{"compound": "alpha-germanium telluride", "system": "-2.4% (10-10) biaxial strain", "measured": "unstrained GeTe (Fm-3m): volume = 26.81 Å³/atom (diffraction)", "method": "GGA-PBEsol", "volume [Å³ per atom]": 25.6}
{"compound": "lanthanum titanium iron oxide La2TiFeO6", "space_group": "P4/mmm", "system": "at p = 5 GPa", "method": "r2SCAN+rVV10", "remark": "doubtful", "largest atomic spin magnetic moment [μ_B]": 3.382}
{"compound": "cobalt(II) telluride", "space_group": "P6_3/mmc", "system": "-0.75% (0001) biaxial strain", "method": "GGA-PBE", "lowest zone-center optical phonon frequency (negative if imaginary) [cm⁻¹]": 107.6}
{"compound": "manganese cadmium selenide Mn5CdSe", "space_group": "P4/mmm", "method": "GGA-PBEsol", "net magnetic moment μ [μB per atom]": 0.00}
{"compound": "ordered Cd0.5Zn0.5O", "space_group": "R-3m", "method": "GGA-PBE", "energy difference ΔE with respect to the P-4m2 phase [meV/atom]": 77.78}
{"compound": "ordered PbZr0.5Ti0.5O3", "space_group": "P4mm", "method": "SCAN", "calculated direct gap E_g,dir [eV]": 3.207}
{"compound": "titanium vanadium tungsten nitride TiV2WN4", "space_group": "Pmm2", "method": "GGA-PBE", "electronic density of states near the Fermi level (within about 0.2 eV) [states/eV per atom]": 0.147}
{"compound": "ordered NbW0.5Mo0.5Se4", "space_group": "Pmm2", "system": "under uniaxial strain of -0.75% in the [001] direction", "method": "PBE+D3(BJ)", "E_strain [meV/atom]": 0.580, "σ (uniaxial, tension positive) [GPa]": -1.176}
{"compound": "gallium aluminum oxide GaAlO3", "space_group": "Pmn2_1", "system": "+0.5% (001) biaxial strain", "measured": "GaAlO3 (alloy, R-3c): band gap = 6.45 eV (film, XPS energy-loss onset)", "method": "GGA-PBEsol", "calculated direct gap E_g,dir [eV]": 2.480}
{"compound": "BaNi2Sb2O8", "space_group": "R3", "method": "GGA-PBEsol", "volume [Å³ per atom]": 14.0}
{"compound": "GeC5", "space_group": "P3m1", "system": "+2.4% biaxial strain in (0001), no Poisson relaxation", "method": "GGA-PBEsol", "lowest zone-center optical phonon frequency (negative if imaginary) [cm⁻¹]": 222.2, "average high-frequency dielectric constant": 7.435, "zero-frequency electronic refractive index (directional average)": 2.727, "Δn (n_e − n_o)": -0.032}
{"compound": "cesium sodium copper oxide Cs2NaCuO2", "space_group": "C2/m", "method": "GGA-PBEsol", "volume [Å³ per atom]": 29.6}
{"compound": "MoSeTe", "space_group": "P6_3mc", "system": "-0.5% (0001) biaxial strain", "method": "PBE+D2", "volume [Å³ per atom]": 22.7}
{"compound": "ordered In0.5GaAl0.5O3", "space_group": "R3", "system": "under uniaxial strain of -3% in the [1-100] direction", "method": "GGA-PBEsol", "remark": "doubtful", "directionally averaged hole effective mass (harmonic mean) [m_0]": 1.364}
{"compound": "In2AsSb", "space_group": "P3m1", "system": "at 3 GPa", "method": "r²SCAN", "lowest zone-center optical phonon frequency (negative if imaginary) [cm⁻¹]": 30.08}
{"compound": "VAsP", "space_group": "Pnma", "method": "GGA-PBE", "volume [Å³ per atom]": 14.4}